First-principles data

alpha-germanium(II) selenide, nanosheet, 1-layer
functional: r²SCAN
electron affinity χ: 3.32 eV
expt.: GeSe (Pnma): electron affinity 4.27 eV (ionisation energy less the band gap)

trigonal ZnCdMgO$_3$(11$\bar{2}$0) slab [P3m1], film thickness 9.4 Å
functional: PBE
electron affinity χ: 4.26 eV

TiSnS4 [Imma], (110) surface, 12.5 Å film
functional: RPBE
electron affinity χ: 5.38 eV

Al4 Ga1 In1 Se6, 2D form
functional: PBEsol
remark: doubtful
electron affinity χ: 3.90 eV